Q: What does the RPA on formation and cohesion (on r2SCAN's orbitals) give for Sb2AsSe2 (space group C2/m)?
A: The RPA cohesive energy is 2.80 eV per atom and the ΔE_f^RPA is -0.20 eV per atom.

Task: estimate the diffusion Monte Carlo on cohesion (with LDA's fixed nodes) result for blödite (Na2Mg(SO4)2·4H2O).
Answer: DMC cohesive energy 4.03 eV per atom

Q: What does r2SCAN+rVV10 give for davidlloydite (Zn3(AsO4)2·4H2O)?
A: The ρ is 3.82 g/cc, the E_compound − E_competing phases is 1 meV per atom and the cohesive energy E_c is 3.90 eV per atom.

Task: estimate the r²SCAN result for tetragonal Ga6Ti (space group I4/mmm).
Answer: ρ 6.68 g/cc, E_compound − E_competing phases 71 meV per atom, cohesive energy E_c 3.26 eV per atom and electronic DOS g(E_F) 0.37 per eV per atom

Q: What does derived from the RPA on the spins' coupling (on r2SCAN+U's orbitals) give for Fe7Sb10O18Br8 (space group P-1) (remark: too small to rank the orders)?
A: The RPA energy of the ferromagnetic state relative to the most stable antiparallel order is 3.5 meV per magnetic atom.

Q: What does r2SCAN+rVV10 give for B1 caesium fluoride?
A: The compression modulus is 29 GPa.
Experimentally, it has a bulk modulus of 25 GPa (295 K, average of room-temperature measurements in Landolt-Börnstein).

Q: What does r²SCAN give for tetragonal Zn5Fe4 (space group I4/mmm)?
A: The formation energy from the elements is -0.01 eV per atom.

Q: What does vdW-DF-cx give for tetragonal Hf5Te4 (space group I4/m)?
A: The formation energy from the elements is -0.68 eV per atom.

Task: estimate the AFQMC on cohesion (against r2SCAN+rVV10) result for orthorhombic copper silver sulfide (space group Cmcm).
Answer: AFQMC correction to E_coh -0.30 eV per atom

Q: What does r2SCAN+rVV10 give for CsTb2Ag3Se5 (space group Cmcm)?
A: The ρ is 6.78 g/cc and the E_compound − E_competing phases is -22 meV per atom.

Task: estimate the r²SCAN result for hexagonal SnZnCe (space group P6_3/mmc) (remark: the magnetic order is undecided).
Answer: maximum atomic magnetic moment μ_max 1.09 Bohr magnetons, saturation magnetization 0.00 T, modulus of the electron spin polarization P(E_F) 0.00 % and min(E_non-FM) − E_FM -2 meV per magnetic atom

Q: What does HSE06 give for tetragonal Ga2GeS (space group I-42d)?
A: The calculated smallest direct band-gap energy E_g,dir is 1.57 eV and the calculated E_gap with SO coupling is 1.54 eV.